Computed values

According to LDA, Cd1 Cu4 Sc1 (space group F-43m, #216) ((110) in-plane biaxial strain of -1.2%) has a volume of 13.2 A^3/atom.
At the PET-OMat-S (machine-learned potential) level, Ag2 Ge1 Si1 Sr1 (space group I4mm, #107) shows a volume of 21.3 A^3/atom.
According to r²SCAN, Au1 Zr3 (space group P4/mmm, #123) has a volume of 21.5 A^3/atom. In experiments on Au1 Zr3 (Pm-3n), the volume is 20.64 Å³/atom (diffraction).
According to MS0, Hf3ZrCN3 (space group Pmmm) has a volume of 11.8 A^3/atom.
According to r²SCAN, kesterite Cu2ZnSnSe4 (space group I-4) (+1% biaxial strain in the (100) plane) has a volume of 23.3 A^3/atom. Experimentally, unstrained Cu2ZnSnSe4 (I-42m) has a volume of 22.93 Å³/atom (diffraction).
According to PBEsol, Mo1 N4 Ru1 Ti2 (space group P-6m2, #187) has a volume of 9.6 A^3/atom.
According to PBEsol, Ga1 I4 Na1 Rb2 (space group P2/m, #10) (4 GPa) has a volume of 33.7 A^3/atom.
At the SCAN+rVV10 level, NaCl-type magnesium selenide shows a volume of 20.2 A^3/atom.
At the r²SCAN level, In5Sb3Te3 (space group Pmm2) shows a volume of 36.7 A^3/atom.
According to vdW-DF2, Ir1 Ni1 Sr2 (space group R3m, #160) has a volume of 32.4 A^3/atom.
According to r²SCAN+rVV10, Cu1 Nb1 Ru1 Ta1 (space group P2/m, #10) has a volume of 15.2 A^3/atom.
At the PET-OMat-S (machine-learned potential) level, InP (indium monophosphide) (space group P63/mmc, #194) (2 GPa) shows a volume of 21.1 A^3/atom. Measurements on InP (F-43m) at ambient pressure find a volume of 25.27 Å³/atom (diffraction).